First-principles data

With HSE06, we obtain for Si_Bi in a sheet of BiTeI (in-plane strain εxx = εyy = +0.75%, 14.3% Si) (remark: doubtful) a computed maximum bandgap in the neighbourhood of the Fermi energy of 0.919 eV.

Calculations on V substituting for Nb in NbCo3 in P63/mmc (25% V) with WC yield a net spin magnetic moment per cell of 0.001 μ_B and a largest single-site spin moment (m_max) of 0.000 μ_B.

Calculations on ordered GaTe₀.₅Se₀.₅ in P3m1 with GLLB-SC yield a computed band gap Eg of 0.86 eV. In experiments on GaTe0.5Se0.5 (alloy, monoclinic, C2/m), the band gap is 1.8 eV (nanostructure, photoluminescence).

With PBEsol, we obtain for Ta₃SiGe₅ in C2 an atomic volume of 15.6 Å^3/atom.

With PBE, we obtain for the ordered AlP₀.₅As₀.₅ (100) surface in P-4m2 (film thickness 13.9 Å) an electron affinity χ of 4.54 eV.

With PBE0@PBE, we obtain for V_F (q = 0) in fluorite CaF₂ (48 atoms per supercell) a computed maximum bandgap in the neighbourhood of the Fermi energy of 7.078 eV, a computed energy gap between occupied and unoccupied states of 2.349 eV, a net spin magnetic moment per cell of 1 μ_B and a largest single-site spin moment (m_max) of 0.028 μ_B. Experimentally, undoped CaF2 (Fm-3m) has a band gap of 11.8 eV.

Calculations on Ti₂HfCN₂ in I4/mmm with PET-OMAD-S (machine-learned potential) yield an atomic volume of 10.4 Å^3/atom.

With optB88-vdW, we obtain for Li_Sn in tin lead telluride (SnPb₃Te₄) in R3m (substitution level 1/4) (remark: doubtful: it includes the strain energy of another functional's geometry) a substitution energy of -0.46 eV.

With PBEsol, we obtain for S substituting for Te (next to 6 In) in In2GaTe3 in P-3m1 (1 in 12) a substitution energy of -0.09 eV.

Calculations on Cd_Ga (site 1 of 4) in a sheet of In₂Ga₄SeS₅ (substitution level 1/12) with r2SCAN (remark: doubtful) yield an electron affinity χ of 5.78 eV.

With rev-vdW-DF2, we obtain for Re_Mo (site 1 of 3) in WMo₃S₅Se₃ in Cm (substitution level 1/6) (remark: doubtful: it includes the strain energy of another functional's geometry) a substitution energy of 1.82 eV.

With PET-OMAD-S (machine-learned potential), we obtain for Hf_Y (site 1 of 2) in yttrium scandium aluminum nitride (Y₂Sc₂AlN₅) in R3m (substitution level 1/6) a substitution energy of -1.11 eV.

With PBE, we obtain for MgAg₃ intermetallic in Imm2 an average distance d_avg from Ag to the 12 nearest atoms of 2.952 Å.

Calculations on a (110) film of RuTi (about 9 Å thick, with Ni for the outermost Ru) with LDA yield an electron work function of 4.25 eV.

Calculations on a neutral S vacancy in TaMoS2Se2 in P-6m2 (24-atom cell) with r²SCAN+D3(BJ)-ATM yield a D(E) averaged from about 0.4 eV below to about 0.4 eV above EF of 0.191 states/eV per atom.

With LDA, we obtain for the (11-20) facet of NiZnSn₂ intermetallic in P-3m1 (film thickness 6.2 Å) an electron work function of 4.68 eV.

With PBE, we obtain for Ga₃AlAs₃Sb in P3m1 a lowest zone-center optical phonon frequency (negative if imaginary) of 40.23 1/cm.

With LDA, we obtain for chalcopyrite MgSiN₂ a computed maximum bandgap in the neighbourhood of the Fermi energy of 3.364 eV and a computed energy gap between occupied and unoccupied states of 3.364 eV. In the lab, MgSiN2 (wurtzite-type superstructure, orthorhombic, Pna21) shows a band gap of 5.6 eV (powder, X-ray absorption and emission spectroscopy).

With PBE, we obtain for the CsCl-type NiMn (110) surface (film thickness 8.1 Å) a computed band gap Eg of 0.00 eV. In experiments on bulk NiMn (L1_0, P4/mmm), the band gap is 0 eV (a metal, no gap).

Calculations on the (110) surface of ScTaGe4 in F222 (8.9 Å film) with PBE yield an electron work function of 3.83 eV.

With PBEsol, we obtain for the (001) surface of HfZr2N3 in Immm (14.4 Å film) a mean nearest-neighbour (NN) spacing of 2.207 Å, a film thickness (nucleus to nucleus) of 12.61 Å and a shortest interatomic distance of 2.141 Å.

With PET-OMat-S (machine-learned potential), we obtain for Cd₄MgZn₃Se₃Te₅ in Pm a Hill-averaged shear modulus GH of 16.88 GPa, an E_Hill of 44.45 GPa, a highest zone-center phonon frequency of the computed cell of 264.9 1/cm, a formation energy referenced to the Pm phases of Cd₄Zn₄Se₃Te₅ and Cd₄Mg₄Se₃Te₅ of -1.872 meV/atom, a VRH Poisson's ratio of 0.317 and a speed of sound (longitudinal, polycrystalline) of 3.484 km/s.

Calculations on ordered Sn₀.₅Si₀.₅O₂ in P2₁ with PBEsol yield a bulk elastic modulus of 25 GPa.

With rev-vdW-DF2, we obtain for the (010) facet of strontium arsenide (Sr₃As₄) in Fdd2 (film thickness 8.9 Å) a computed band gap Eg of 0.65 eV.

Calculations on orthorhombic perovskite LaInO₃ with r2SCAN (remark: doubtful: it includes the strain energy of another functional's geometry) yield a formation energy of -2.85 eV/atom.

Calculations on the face-centered cubic Pd (001) surface (film thickness 9.8 Å) with LDA (remark: doubtful: it includes the strain energy of another functional's geometry) yield a specific surface energy of 2.18 J/m2. When Pd (fcc, Fm-3m) is measured, the mean surface energy is 2.1 J/m².

Calculations on the (11-20) surface of Ti3NbAl2C2 in P3m1 (6.1 Å film) with r2SCAN yield an electron work function of 3.30 eV.

With PBE, we obtain for the SrTaNO₂ (010) surface in Pmc2₁ (film thickness 17.2 Å) (remark: doubtful: it includes the strain energy of another functional's geometry) a specific surface energy of 1.77 J/m2.

With PBE+D3(BJ), we obtain for ScInNb2S4Se4 in Cm a lattice parameter a of 11.66 Å, a unit cell dimension b of 7.035 Å, a lattice parameter c of 8.691 Å, a density ρ of 4.959 g/cm3, a mean nearest-neighbour (NN) spacing of 2.506 Å and a β angle of the conventional unit cell of 132.1 °.

With r2SCAN, we obtain for TiAlAs in Fdd2 (under +2.4% of biaxial strain in the (001) plane (on the ordered crystal's own axes)) a D(E) averaged from about 0.4 eV below to about 0.4 eV above EF of 0.359 states/eV per atom.

Calculations on NaNbO3 in Pm-3m with LDA yield an atomic volume of 12.0 Å^3/atom. When NaNbO3 (Pm-3m) is measured, the volume is 12.24 Å³/atom (diffraction).

Calculations on silver copper iodide (AgCuI₂) in P3m1 with PBEsol yield a lattice parameter a of 4.320 Å, a lattice parameter c of 7.313 Å, a density ρ of 5.975 g/cm3, a mean nearest-neighbour (NN) spacing of 2.628 Å and a shortest interatomic distance of 2.580 Å.